Ti2Ta2N3 in Fmmm; DFT-r2SCAN; electronic DOS in a window of about ±0.4 eV centered on the Fermi energy 0.446 states/eV per atom
β-indium monoselenide; r2SCAN0; computed width of the largest electronic gap close to EF 2.145 eV; computed ε(lowest unoccupied) − ε(highest occupied) 2.145 eV; vs observed: band gap = 1.28 eV
ZnNbF6 (zinc niobium fluoride) in P312, trigonal, (11-20) surface plane, film 7.5 angstroms in thickness; DFT-PBEsol; electronic DOS in a window of about ±0.2 eV centered on the Fermi energy 1.060 states/eV per atom
Al3Ga3PAs2Sb3 in Cm, monoclinic; HSE12s (remark: doubtful: it includes the strain energy of another functional's geometry); energy relative to the composition-weighted average of Ga6PAs2Sb3 and Al6PAs2Sb3 in their Cm forms 16.84 meV atom⁻¹
SrCaTe4 (strontium calcium telluride) in P4/nbm, tetragonal, (100) surface plane, film 3.4 angstroms in thickness; sX-LDA; computed bandgap energy 1.12 eV
intermetallic HfTi2Rh4In in C2/m, monoclinic; DFT-PBEsol; atomic volume 15.5 Å³ per atom
intermetallic Sc2IrCo (110) surface in Fm-3m, cubic, film 6.7 angstroms in thickness; DFT-PBEsol (remark: doubtful: the cells may be in different spin or electronic states, so their differences needn't come from the stated change); electronic DOS in a window of about ±0.2 eV centered on the Fermi energy 0.841 states/eV per atom
intermetallic Cu2Al (10-10) surface in P-3m1, trigonal, film 3.6 angstroms in thickness; DFT-PBEsol; electron work function 4.03 eV
FeSeO4 in Pmn21, (100) surface, 11.9 Å film; PBEsol+DMFT (remark: not the ground state); computed bandgap energy 2.42 eV
intermetallic ScNi5Al4 (110) surface in P4/mmm, tetragonal, film 6.1 angstroms in thickness; PET-OMat-S (machine-learned potential); surface energy per unit area 1.42 J/m2
K2Cu2Si3C in I4mm; DFT-PBEsol; ω_max(Γ) of the simulation cell 1201 cm^-1
barium indate in P4/mmm, tetragonal; DFT-PBEsol; enthalpy of formation -2.08 eV per atom
intermetallic Fe5Sn in P-3m1, trigonal, Sn_Fe (q = 0) (next to 8 Fe and 3 Sn), 36-atom supercell, Sn-rich conditions; AM05 (remark: doubtful: it includes the strain energy of another functional's geometry); formation energy 1.98 eV
intermetallic ScAgGa in P63/mmc, hexagonal; DFT-r2SCAN; a-axis length 4.456 Å; cell parameter along the c axis 6.429 Å; calculated density 6.687 g/cm^3; average distance from each atom to its closest neighbor 2.726 Å; shortest interatomic distance d_min 2.572 Å
germanium diselenide in I-42d, tetragonal, S_Se, 1 out of 32; DFT-HSE06; ΔE_sub -0.08 eV
β-tungsten, La_W (14-fold site), 1 out of 32; DFT-PBEsol; electronic DOS in a window of about ±0.4 eV centered on the Fermi energy 0.552 states/eV per atom
Cd4HgZnSe6 in P3m1, In substituting for Cd (site 3 of 4), 1 in 16; DFT-HSE06; computed width of the largest electronic gap close to EF 0.884 eV; computed ε(lowest unoccupied) − ε(highest occupied) 0.000 eV
intermetallic Co2AgAl3 (110) surface in P4/mmm, tetragonal, film 6.0 angstroms in thickness; DFT (LDA) (remark: doubtful: it includes the strain energy of another functional's geometry); surface energy per unit area 2.05 J/m2
intermetallic Au2In6Sn (10-10) surface in P-3m1, trigonal, film 16.1 angstroms in thickness; SevenNet-0 (machine-learned potential); surface energy per unit area 0.37 J/m2
intermetallic ZrTaCo4 in F-43m, cubic; PBEsol+DMFT; computed bandgap energy 0.00 eV
InGa2Al2N5 (indium gallium aluminum nitride) in Imm2, orthorhombic, Ga_Al (q = 0), 30-atom supercell; r2SCAN+rVV10; computed width of the largest electronic gap close to EF 2.120 eV; computed ε(lowest unoccupied) − ε(highest occupied) 2.120 eV
intermetallic MoPd2 (100) surface in Cmcm, orthorhombic, film 8.2 angstroms in thickness; DFT (LDA); electron work function 5.22 eV
NbNiB (niobium nickel boride) in P-62m, hexagonal; vdW-DF2; electronic DOS in a window of about ±0.4 eV centered on the Fermi energy 0.596 states/eV per atom
intermetallic Co3Ni3Cu4 in P3m1, trigonal; DFT-PBEsol; electronic DOS in a window of about ±0.4 eV centered on the Fermi energy 0.841 states/eV per atom; spin polarisation in the vicinity of the Fermi level -44.36 %; maximum spin magnetic moment on a single atom 1.730 μB